GGA-PBEsol run on Nb2TaRb3O9 (#8) finished: calculated minimum direct energy gap = 2.494 eV
HSE06@PBE run on Zn2SSe (R3m), at 3 GPa finished: calculated minimum direct energy gap = 2.770 eV
HSE06@PBE run on BaAl2ZrO6 (R32) finished: calculated minimum direct energy gap = 4.977 eV
optB88-vdW run on Ba2ZrTiO6 (P4/mmm), -2.25% biaxial strain in the (001) plane, other dimensions held finished: calculated minimum direct energy gap = 2.371 eV
DFT-LDA run on Hf2SSe3 (#164), (0001) biaxial strain, ε = +1% finished: calculated minimum direct energy gap = 1.113 eV; vs experiment: unstrained Hf2SSe3 (alloy, P-3m1): band gap 1.35 eV (300 K, optical absorption edge)
HSE06@PBE run on Sn3PO4F3 (#146), (0001) plane strained biaxially by +1%, remaining dimensions unchanged finished: calculated minimum direct energy gap = 5.051 eV; vs experiment: unstrained Sn3PO4F3 (R3): band gap 4.31 eV (powder, 295 K, diffuse reflectance)
GGA-PBEsol run on rutile germanium oxide (remark: doubtful) finished: calculated minimum direct energy gap = 1.438 eV; vs experiment: band gap 4.68 eV (rutile)
PBE0 run on tetragonal PbTiO3 (P4mm), +2% biaxial strain in the (001) plane, other dimensions held finished: calculated minimum direct energy gap = 4.260 eV